Compound; Symmetry; Case; observed; Theory; Remark; Result
monoclinic TaCu5; C2/m, no. 12; -; -; PBEsol; -; "density of states within about 0.2 eV of the Fermi level 0.385 states/eV per atom; shear modulus (Hill average) 53.71 GPa; Young's modulus (Hill average) 146.2 GPa; Poisson's ratio (Hill average) 0.361; longitudinal speed of sound in a polycrystal 4.730 km/s; transverse speed of sound in a polycrystal 2.206 km/s"
monoclinic MoWCoNi2Si4; C2, no. 5; C2 ordering, 100% unlike pairs; -; HSEsol+SOC; -; density of states within about 0.4 eV of the Fermi level 0.316 states/eV per atom
SrRuFeO6; P-31c; -3% biaxial strain in the (0001) plane; -; PBEsol; doubtful: two programs disagree under PBEsol; energy relative to the unstrained cell 19.00 meV/atom
LaAu2Si2; P4/nmm; -; -; HSE06; -; calculated band gap 0.00 eV
hexagonal WTiS2Se2; P-6m2, no. 187; -; -; r²SCAN+D3(BJ); -; volume 19.8 Å³ per atom
tetragonal PdAg4Zn4; I4/mmm, no. 139; -; -; PBEsol; -; "elastic constant C33 128.3 GPa; elastic constant C44 61.85 GPa; Poisson's ratio (Hill average) 0.396; longitudinal speed of sound in a polycrystal 4.026 km/s; transverse speed of sound in a polycrystal 1.670 km/s; elastic Debye temperature 227.6 K"
orthorhombic SnGaBO4; Pnma, no. 62; -; -; MACE-MPA-0 (machine-learned potential); -; formation energy -2.08 eV per atom
Sc2RuPt; Fm-3m; -; -; PBEsol; -; "elastic constant C44 70.16 GPa; Poisson's ratio (Hill average) 0.330; longitudinal speed of sound in a polycrystal 4.992 km/s; transverse speed of sound in a polycrystal 2.514 km/s; elastic Debye temperature 330.1 K"
monoclinic Ni2Co3Pd2; C2/m, no. 12; -; -; MACE-MPA-0 (machine-learned potential); without LO-TO splitting; highest zone-center phonon frequency 224 cm⁻¹
wurtzite-stannite MgCu2SiSe4; -; +4.5% biaxial strain parallel to (010); -; PBEsol; -; "hole mass (harmonic mean over directions) 0.666 m_e; energy relative to the unstrained cell 28.04 meV/atom; mean in-plane stress, positive in tension 4.581 GPa"
Fe3Pd3Mn2; Pmmm; -; -; LDA; not the ground state; net magnetic moment 1.97 μB per atom
monoclinic S; C2/c, no. 15; +4.5% shear, axes [010] and [001]; -; r2SCAN; -; hole mass (harmonic mean over directions) 0.585 m_e
cubic Sr3MgO4; Pm-3m, no. 221; -; -; HSE03; -; volume 15.7 Å³ per atom
Mg4HgTe5; R-3m; -; -; LDA; -; density of states within about 0.2 eV of the Fermi level 0.226 states/eV per atom
monoclinic LaTaN2O; P2_1/c, no. 14; -; LaTaN2O (perovskite): optical gap 2.0 eV (powder, 298 K, diffuse reflectance onset); r²SCAN0; -; calculated band gap 3.21 eV
NaAg3HfTe4; P-43m; -; -; sX-LDA; -; calculated band gap 2.19 eV
monoclinic AgCNS; C2/c, no. 15; -; AgCNS (C2/c): band gap 3.4 eV (powder, nanostructure, diffuse reflectance); HSE06; -; calculated band gap 3.53 eV
rhombohedral GdOH; R-3m, no. 166; +1.5% biaxial strain parallel to (0001); -; mTASK; -; net magnetic moment 2.33 μB per atom
tetragonal Zn3Be2S4Se; I-4m2, no. 119; -; -; SevenNet-l3i5+D3(BJ) (machine-learned potential); -; formation energy -0.90 eV per atom
Li2CaPbCl6; R3; +3% uniaxial strain along [0001]; -; HSE06; -; "calculated smallest direct gap 5.407 eV; energy relative to the unstrained cell 1.978 meV/atom; uniaxial stress, positive in tension 0.650 GPa"
orthorhombic Mn2SeTe; Pmmn, no. 59; -; -; r2SCAN; not the ground state; volume 22.9 Å³ per atom
tetragonal V2InGe; P4/mmm, no. 123; -; -; LDA; -; calculated band gap 0.00 eV
orthorhombic SrCa2MoN4; Pmn2_1, no. 31; pressurized to 4 GPa; -; HSE06; -; calculated band gap 3.67 eV
tetragonal Zn3NbAu4; P4/mmm, no. 123; -; -; r2SCAN; -; volume 16.1 Å³ per atom